DFT results

Ruddlesden-Popper Sr2TiO4 in I4/mmm, Sc substituting for Sr, 1 in 10 by r2SCAN meta-GGA => calculated maximum bandgap in the neighbourhood of the Fermi energy 2.805 eV, calculated energy of the lowest unoccupied state relative to the highest occupied state 0.000 eV [expt.: undoped Sr2TiO4 (I4/mmm): band gap = 3.52 eV (powder, 295 K, diffuse reflectance)]
monoclinic FeNaSe2O8 in No. 12, fluorine atom occupying an oxygen lattice site (F_O) (site 3 of 3), 1 out of 24 by DSH (remark: doubtful) => calculated maximum bandgap in the neighbourhood of the Fermi energy 2.769 eV
orthorhombic lead titanium tin oxide (PbTi2SnO6) in No. 38, neutral tin interstitial (Sn_i), supercell size: 30 atoms by DD-r2SCANH (remark: doubtful) => calculated maximum bandgap in the neighbourhood of the Fermi energy 1.079 eV
AgAlTe2 in I-42d, Li substituting for Ag, 1 in 8 by DD-r2SCANH => calculated maximum bandgap in the neighbourhood of the Fermi energy 2.523 eV, calculated energy of the lowest unoccupied state relative to the highest occupied state 2.523 eV [expt.: undoped AgAlTe2 (I-42d): band gap = 2.35 eV]
trigonal AlInB4N6 in No. 156, zinc atom occupying an aluminum lattice site (Zn_Al), 1 out of 4 by HSE06 hybrid DFT => calculated maximum bandgap in the neighbourhood of the Fermi energy 1.435 eV, calculated energy of the lowest unoccupied state relative to the highest occupied state 0.000 eV
ilmenite-type LiNbO3 in R-3, Co substituting for Li, 12.5% Co by PBEsol+U (remark: doubtful) => calculated maximum bandgap in the neighbourhood of the Fermi energy 1.086 eV [expt.: undoped LiNbO3 (trigonal, R3c): band gap = 4.0 eV]
tetragonal gallium nitride in No. 136, indium atom occupying a gallium lattice site (In_Ga), 1 out of 16 by DFT-LDA => calculated maximum bandgap in the neighbourhood of the Fermi energy 1.837 eV, calculated energy of the lowest unoccupied state relative to the highest occupied state 1.837 eV [expt.: undoped GaN (wurtzite, P63mc): band gap = 3.4 eV (optical)]
orthorhombic lithium sulfate in No. 63 by DFT-LDA => calculated maximum bandgap in the neighbourhood of the Fermi energy 6.194 eV, calculated energy of the lowest unoccupied state relative to the highest occupied state 6.194 eV
monoclinic strontium scandium tantalum oxide (Sr2ScTaO6) in No. 12, niobium atom occupying a tantalum lattice site (Nb_Ta), 1 out of 4 by HSE06 hybrid DFT => calculated maximum bandgap in the neighbourhood of the Fermi energy 4.803 eV, calculated energy of the lowest unoccupied state relative to the highest occupied state 4.803 eV
monoclinic yttrium vanadium oxide (Y2VO5) in No. 15, nitrogen atom occupying an oxygen lattice site (N_O) (site 2 of 5), 1 out of 20 by HSE06 hybrid DFT => calculated maximum bandgap in the neighbourhood of the Fermi energy 2.762 eV, calculated energy of the lowest unoccupied state relative to the highest occupied state 2.762 eV, total spin moment per cell 3 Bohr magnetons, largest local spin magnetic moment μ_spin 0.772 Bohr magnetons
monoclinic magnesium titanium tantalum oxide (MgTiTa2O8) in No. 5 by TM => calculated maximum bandgap in the neighbourhood of the Fermi energy 3.096 eV, calculated energy of the lowest unoccupied state relative to the highest occupied state 3.096 eV
tetragonal tantalum vanadium oxide (Ta2VO6) in No. 136, lithium atom occupying a vanadium lattice site (Li_V), 1 out of 4 by DFT (PBEsol) (remark: not the ground state) => calculated maximum bandgap in the neighbourhood of the Fermi energy 1.951 eV, calculated energy of the lowest unoccupied state relative to the highest occupied state 0.000 eV
cubic rubidium lithium indium fluoride (Rb2LiInF6) in No. 225 by HISS => calculated maximum bandgap in the neighbourhood of the Fermi energy 9.078 eV, calculated energy of the lowest unoccupied state relative to the highest occupied state 9.078 eV
InAl3P3Sb in Pmm2, Pb substituting for In, 1 in 4 by SCAN => calculated maximum bandgap in the neighbourhood of the Fermi energy 0.356 eV, calculated energy of the lowest unoccupied state relative to the highest occupied state 0.000 eV
trigonal NiLaO6At in No. 149 by HSE06 hybrid DFT => calculated maximum bandgap in the neighbourhood of the Fermi energy 1.276 eV, calculated energy of the lowest unoccupied state relative to the highest occupied state 1.276 eV
tetragonal zircon BVO in No. 141 by DD-r2SCANH+SOC => calculated maximum bandgap in the neighbourhood of the Fermi energy 3.972 eV, calculated energy of the lowest unoccupied state relative to the highest occupied state 3.972 eV